Task: estimate the PW91 result for InH<sub>2</sub>F [P4/mmm] (remark: without LO-TO splitting).
Answer: ω<sub>max</sub>(Γ) 1575 cm-1

Task: estimate the DFT-PBEsol result for a 2D sheet of NbSSe (+3% equibiaxial in-plane strain) (remark: without LO-TO splitting).
Answer: ω<sub>max</sub>(Γ) 348 cm-1

Q: What does MACE-MPA-0 (machine-learned potential) give for TaWCo<sub>6</sub> [P-6m2] (remark: without LO-TO splitting)?
A: The ω<sub>max</sub>(Γ) is 266 cm-1.

Q: What does PET-OMAD-S (machine-learned potential) give for Hg<sub>6</sub>TeS<sub>2</sub>Se<sub>3</sub> [C2] (remark: without LO-TO splitting)?
A: The ω<sub>max</sub>(Γ) is 253 cm-1.

Q: What does MACE-MPA-0 (machine-learned potential) give for Sn2CdZnO4 [P4/mmm] (remark: without LO-TO splitting)?
A: The ω<sub>max</sub>(Γ) is 227 cm-1.

Q: What does DFT-PBE give for ScInN<sub>2</sub> [R-3m] ((0001) in-plane biaxial strain of +1%) (remark: without LO-TO splitting)?
A: The ω<sub>max</sub>(Γ) is 582 cm-1.

Q: What does DFT-PBE give for cubic perovskite potassium trifluoromagnesate ((001)-plane biaxial strain: +3.6%, cell clamped out of plane) (remark: without LO-TO splitting)?
A: The ω<sub>max</sub>(Γ) is 423 cm-1.
As measured, unstrained KMgF3 (Pm-3m) has a highest zone-centre phonon of 456.7 cm⁻¹ (single crystal, infrared reflectivity at room temperature).

Task: estimate the optB88-vdW result for ReSSe [P6<sub>3</sub>mc] (remark: without LO-TO splitting).
Answer: ω<sub>max</sub>(Γ) 351 cm-1

Task: estimate the PET-OMAD-S (machine-learned potential) result for Ga3Al2Sb4As [R3m] (remark: without LO-TO splitting).
Answer: ω<sub>max</sub>(Γ) 348 cm-1

Task: estimate the RPBE result for strontium hydride chloride [P4/nmm] (remark: without LO-TO splitting).
Answer: ω<sub>max</sub>(Γ) 903 cm-1

Q: What does DFT-PBEsol give for Sc<sub>2</sub>AlN<sub>3</sub> [Immm] ((001) in-plane biaxial strain of -1.5%) (remark: without LO-TO splitting)?
A: The ω<sub>max</sub>(Γ) is 638 cm-1.

Q: What does PET-MAD-S 1.6+D3(BJ) (machine-learned potential) give for BiSb3Se3Te3 [R3m] (remark: without LO-TO splitting)?
A: The ω<sub>max</sub>(Γ) is 194 cm-1.